First-principles data

PBEsol predicts that CaNiO2 (P4/mmm) (12 GPa) has a net magnetization of 0.1 Bohr magnetons per atom.
LDA gives Cl3Cr (Pm-3m) (remark: not the ground state) a net magnetization of 0.8 Bohr magnetons per atom. Measurements on Cl3Cr (R-3) find a saturation moment per atom of 0.72 μB (in a saturating field, magnetometry).
LDA gives Co9GaSc2 (P4/mmm) a net magnetization of 0.9 Bohr magnetons per atom.
r2SCAN predicts that Fe3Sn4 (C2/m) (4.5 GPa) has a net magnetization of 0.0 Bohr magnetons per atom.